DFT results

| crystal | symmetry | theory | spin magnetisation [T] | experiment |
|---|---|---|---|---|
| L12 PtNi3 | Pm-3m, #221 | r²SCAN+SOC | 0.70 | saturation moment per atom 0.415 μB (Cu3Au type, 0 K, ordered state) |
| FeSc6Ge2 | P-62m, #189 | r²SCAN+SOC | 0.06 | - |
| manganese monogermanide | P6/mmm, #191 | r²SCAN+SOC | 0.85 | MnGe (B20, P213): saturation moment per atom 0.95 μB (in a saturating field, 5 K, approximate; field-induced technical saturation above about 13 T, helimagnet, magnetization curves) |
| AlMn6Ge | P4/mmm, #123 | r²SCAN+SOC | 0.57 | - |
| Fe3ZnAl4 | P4/mmm | r²SCAN+SOC | 0.32 | - |
| V4SiTe8 | F-43m, #216 | r²SCAN+SOC | 0.27 | - |
| AlTaCo2 | Fm-3m, #225 | r²SCAN+SOC | 0.45 | saturation moment per atom 0.375 μB |
| AlTaMn2 | Fm-3m, #225 | r²SCAN+SOC | 0.92 | - |
| Fe4MoTi | F-43m, #216 | r²SCAN+SOC | 1.41 | - |
| Ni2Co7Zr3 | R-3m, #166 | r²SCAN+SOC | 0.63 | - |
| Sc3Fe2B2N3 | I4/mmm, #139 | r²SCAN+SOC | 0.31 | - |
| RhRuFeSi | F-43m, #216 | r²SCAN+SOC | 1.04 | - |
| L12 Fe3Al | Pm-3m | r²SCAN+SOC | 1.73 | Fe3Al (Fm-3m): saturation magnetisation 1.1 T (293 K) |
| Zn2PtMn | Fm-3m, #225 | r²SCAN+SOC | 0.80 | - |
| Mn6CrGe6 | P6/mmm, #191 | r²SCAN+SOC | 0.63 | - |
| Zn7Co | Fm-3m, #225 | r²SCAN+SOC | 0.12 | - |
| V2MnIr | F-43m | r²SCAN+SOC | 0.42 | - |
| PdNi3O | Pm-3m, #221 | r²SCAN+SOC | 0.41 | - |
| FeCo2Si | P4/mmm, #123 | r²SCAN+SOC | 1.54 | FeCo2Si (Fm-3m): saturation magnetisation 1.546 T (bulk) |
| Fe4HfSb | F-43m, #216 | r²SCAN+SOC | 1.21 | - |
| Cr4CuGeS8 | F-43m, #216 | r²SCAN+SOC | 0.52 | - |
| VSeBr | C2/m, #12 | r²SCAN+SOC | 0.33 | - |
| TiVRuAl | F-43m | r²SCAN+SOC | 0.51 | - |
| Ni15FeSb4 | P4/mmm, #123 | r²SCAN+SOC | 0.31 | - |